Simulation summary

Task: estimate the r2SCAN meta-GGA result for GaMg3La4 [#166] (remark: without LO-TO splitting).
Answer: highest optical phonon frequency at Γ 206 cm⁻¹

Task: estimate the HSE06 hybrid DFT result for Zn2TiSb [#123] (remark: without LO-TO splitting).
Answer: highest optical phonon frequency at Γ 219 cm⁻¹

Q: What does r2SCAN meta-GGA give for HgCd2SSe2 [#156] (remark: without LO-TO splitting)?
A: The highest optical phonon frequency at Γ is 254 cm⁻¹.

Task: estimate the DFT (PBEsol) result for Sr2P2O7 [#12] (remark: without LO-TO splitting).
Answer: highest optical phonon frequency at Γ 1074 cm⁻¹

Q: What does DFT-LDA give for KBrF2 [#194] (remark: without LO-TO splitting)?
A: The highest optical phonon frequency at Γ is 532 cm⁻¹.

Task: estimate the r2SCAN meta-GGA result for KTe [#55] (-0.8% biaxial strain in the (001) plane) (remark: without LO-TO splitting).
Answer: highest optical phonon frequency at Γ 158 cm⁻¹

Task: estimate the PET-MAD-S 1.6 (machine-learned potential) result for Cu3TaS3Te [R3m] (remark: without LO-TO splitting).
Answer: highest optical phonon frequency at Γ 416 cm⁻¹

Q: What does r2SCAN meta-GGA give for VGdO4 [#125] (-2% uniaxial strain along [110]) (remark: without LO-TO splitting)?
A: The highest optical phonon frequency at Γ is 820 cm⁻¹.
In experiments on unstrained VGdO4 (I41/a), the highest zone-centre phonon is 830 cm⁻¹ (Raman).

Task: estimate the DFT (PBEsol) result for In4GaP2Sb3 [R3m] (+2% biaxial strain in the (0001) plane, other dimensions held) (remark: without LO-TO splitting).
Answer: highest optical phonon frequency at Γ 320 cm⁻¹

Task: estimate the Stillinger-Weber (force field) result for ordered Hg0.25Zn0.75S [#8] (remark: without LO-TO splitting).
Answer: highest optical phonon frequency at Γ 462 cm⁻¹

Q: What does PET-OMAD-S (machine-learned potential) give for rock-salt InN [Fm-3m] (-0.8% biaxial strain in the (110) plane) (remark: without LO-TO splitting)?
A: The highest optical phonon frequency at Γ is 320 cm⁻¹.
Experiment gives InN (F-43m) a highest zone-centre phonon of 457 cm⁻¹ (film, Raman scattering).

Task: estimate the rVV10 result for ZnSb2Se [#160] (remark: without LO-TO splitting).
Answer: highest optical phonon frequency at Γ 198 cm⁻¹

Q: What does r2SCAN meta-GGA give for cubic double perovskite TaBiBa2O6 (remark: without LO-TO splitting)?
A: The highest optical phonon frequency at Γ is 809 cm⁻¹.

Task: estimate the GFN1-xTB (tight binding) result for PbTe [#194] (+2.4% biaxial strain in the (11-20) plane, other dimensions held) (remark: without LO-TO splitting).
Answer: highest optical phonon frequency at Γ 152 cm⁻¹
Experimentally, unstrained PbTe (rock salt, Fm-3m) has a highest zone-centre phonon of 18 cm⁻¹ (5 K, optical spectroscopy).

Q: What does MACE-MPA-0 (machine-learned potential) give for NbSi2 [#63] (remark: without LO-TO splitting)?
A: The highest optical phonon frequency at Γ is 359 cm⁻¹.

Task: estimate the r2SCAN meta-GGA result for GaCdAsSe [#160] (remark: without LO-TO splitting).
Answer: highest optical phonon frequency at Γ 245 cm⁻¹

Q: What does vdW-DF2 give for Cs2GeCl5Br [#107] (remark: without LO-TO splitting)?
A: The highest optical phonon frequency at Γ is 249 cm⁻¹.

Task: estimate the r2SCAN meta-GGA result for Al3B2As5 [Imm2] (remark: without LO-TO splitting).
Answer: highest optical phonon frequency at Γ 599 cm⁻¹

Task: estimate the SevenNet-l3i5+D3(BJ) (machine-learned potential) result for chalcopyrite MgSiAs2 [I-42d] (+3% biaxial strain in the (001) plane, other dimensions held) (remark: without LO-TO splitting).
Answer: highest optical phonon frequency at Γ 351 cm⁻¹

Q: What does vdW-DF3-opt1 give for BaC2 [#12] (remark: without LO-TO splitting)?
A: The highest optical phonon frequency at Γ is 1864 cm⁻¹.
Experiment gives BaC2 (I4/mmm) a highest zone-centre phonon of 1833 cm⁻¹ (Raman).

Task: estimate the DFT (PBEsol) result for PtSe [#160] (remark: without LO-TO splitting).
Answer: highest optical phonon frequency at Γ 240 cm⁻¹

Q: What does r2SCAN meta-GGA give for L12 Pt3Cr (-0.75% biaxial strain in the (001) plane) (remark: without LO-TO splitting)?
A: The highest optical phonon frequency at Γ is 215 cm⁻¹.

Q: What does r2SCAN meta-GGA give for Ga2S2Se [#9] (-3% biaxial strain in the (001) plane, other dimensions held) (remark: without LO-TO splitting)?
A: The highest optical phonon frequency at Γ is 406 cm⁻¹.

Q: What does PET-OMat-S (machine-learned potential) give for PdMg2 [#139] (on the lattice of Ti2Pd) (remark: without LO-TO splitting)?
A: The highest optical phonon frequency at Γ is 341 cm⁻¹.

Q: What does r2SCAN meta-GGA give for Ca2PI [#160] (remark: without LO-TO splitting)?
A: The highest optical phonon frequency at Γ is 262 cm⁻¹.

Task: estimate the r2SCAN meta-GGA result for GaB3As3Bi [#156] (remark: without LO-TO splitting).
Answer: highest optical phonon frequency at Γ 656 cm⁻¹

Q: What does PET-MAD-S 1.6 (machine-learned potential) give for MoTi3 [#71] (remark: without LO-TO splitting)?
A: The highest optical phonon frequency at Γ is 281 cm⁻¹.

Task: estimate the PET-OMat-S (machine-learned potential) result for SnHf2 [#65] (-1% biaxial strain in the (100) plane) (remark: without LO-TO splitting).
Answer: highest optical phonon frequency at Γ 171 cm⁻¹

Q: What does DFT (PBEsol) give for GaZn2Ti3 [#123] (remark: without LO-TO splitting)?
A: The highest optical phonon frequency at Γ is 264 cm⁻¹.

Q: What does r2SCAN meta-GGA give for HfTiSb [#139] (remark: without LO-TO splitting)?
A: The highest optical phonon frequency at Γ is 222 cm⁻¹.

Q: What does HSE06+D3(BJ) give for PdGeSe4 [P2/m] (remark: without LO-TO splitting)?
A: The highest optical phonon frequency at Γ is 280 cm⁻¹.

Q: What does HSE06 hybrid DFT give for GaTa2C [#160] (remark: without LO-TO splitting)?
A: The highest optical phonon frequency at Γ is 684 cm⁻¹.